Calculated properties

We ran r2SCAN meta-GGA on CuAlCl4 in P-42c and found that its heat of formation is -1.40 eV per atom.
We ran DFT (PBEsol) on PtB in P-3m1 and found that its heat of formation is -0.21 eV per atom.
We ran r2SCAN+rVV10 on NaCu2S2 in P-3m1 and found that its volumetric mass density is 4.28 g/cc, its energy above the convex hull of competing phases is -15 meV/atom, its cohesive energy (E_coh) is 3.75 eV per atom and its Fermi-level density of states is 0.64 per eV per atom.
When LuAlF6 in P42/n is calculated with r2SCAN meta-GGA, the volume is 14.5 Å3/atom.
We ran HSE06 hybrid DFT on Ge5Te2 in P-4m2 and found that its calculated Eg is 0.00 eV.
When GaS in Pnnm is calculated with HSE06 hybrid DFT, the calculated Eg is 2.58 eV. In experiments on GaS (beta polytype, hexagonal, P63/mmc), the band gap is 2.59 eV (77 K).
We ran r2SCAN+rVV10 on Hg5SbTe4 in R3m (no spin) and found that its volumetric mass density is 7.89 g/cc, its cohesive energy (E_coh) is 1.70 eV per atom and its Fermi-level density of states is 0.294 per eV per atom.
When potarite (PdHg) is calculated with r2SCAN meta-GGA, the flat-surface absorptance averaged over the solar spectrum is 37 %, the negative of the ratio of the real to the imaginary part of the permittivity at 633 nm is 0.19, the R(633 nm) is 51 % and the daylight transmittance at a film thickness of 10 nm is 32 %.
When AcTeSe in Immm is calculated with r2SCAN+rVV10, for the best-conducting or the mean polarisation, the photon energy at which the imaginary part of the interband dielectric function reaches 1 (highest-conductivity polarization or polarization average) is 0.42 eV and the first plasmon energy Ep (best-conducting or mean polarisation) is 2.26 eV.
We ran r2SCAN+rVV10, averaged at 300 K on InSiHS in P21/m and found that its average hole effective mass is 1.21 m₀.
We ran r2SCAN meta-GGA on RbNa2CuO2 in Pnnm and found that its magnetization M is 0.00 μB per atom.
When rhombohedral LaAlO3 in R-3c is calculated with an independent-particle absorption spectrum (r2SCAN, shifted to HSE06's gap), the IPA optical dielectric constant is 4.09, the Δn(ω→0) in the IPA is 0.012, the n(0) (IPA) is 2.02, the birefringence Δn at 589 nm for a photon energy below the direct gap is 0.012, the refractive index at 589 nm (for photon energies below the direct gap) is 2.05 and the spread of the absorption onset energy E_onset between polarisations is 0.13 eV. In experiments on it, the electronic permittivity is 4.51 (perovskite, single crystal, FTIR reflectivity with factorized TO-LO fit) and the refractive index is 2 (at 1240 nm, spectroscopic ellipsometry).
We ran r2SCAN, from the Fermi surface on Ba3Ni4P4H2 in P4/mmm and found that its mean free-carrier plasma frequency ωpl is 3.98 eV.
We ran r2SCAN meta-GGA on InSeBr in R3m and found that its effective mass of electrons is 0.58 m₀.
We ran r2SCAN+rVV10 on K2SnTe5 in I4/mcm and found that its heat of formation is -0.65 eV per atom.
When HgF2 in Fm-3m is calculated with r2SCAN meta-GGA, the volume is 14.2 Å3/atom. Experiment gives HgF2 (Fm-3m) a volume of 14.17 Å³/atom (diffraction).
When LiPbSb in P42/mmc is calculated with r2SCAN meta-GGA, the volumetric mass density is 7.22 g/cc, the cohesive energy (E_coh) is 2.59 eV per atom and the Fermi-level density of states is 0.039 per eV per atom.
When Pt2HgTe in P-6m2 is calculated with r2SCAN+rVV10, the heat of formation is -0.13 eV per atom.
We ran HSE06 hybrid DFT on Sr2SnSiO6 in Fm-3m and found that its heat of formation is -2.55 eV per atom.
We ran r2SCAN meta-GGA on Ho2Ni3B6 in Cmmm and found that its volumetric mass density is 8.33 g/cc, its energy above the convex hull of competing phases is -5 meV/atom and its Fermi-level density of states is 0.31 per eV per atom.
When CsBiSe2 in R-3m is calculated with r2SCAN+rVV10, the magnetization M is 0.00 μB per atom.
When Rh2S in Fm-3m is calculated with linear response in PBEsol, the electron-phonon coupling constant is 0.99.
We ran r2SCAN+rVV10 on KYO2 in R-3m and found that its volumetric mass density is 4.20 g/cc, its energy above the convex hull of competing phases is -154 meV/atom and its cohesive energy (E_coh) is 5.81 eV per atom.
We ran DFT (PBEsol) on ScAg2Al in Fm-3m and found that its square-wire resistivity ρ (w = 8 nm, T = 300 K) is 28.8 μΩ-cm.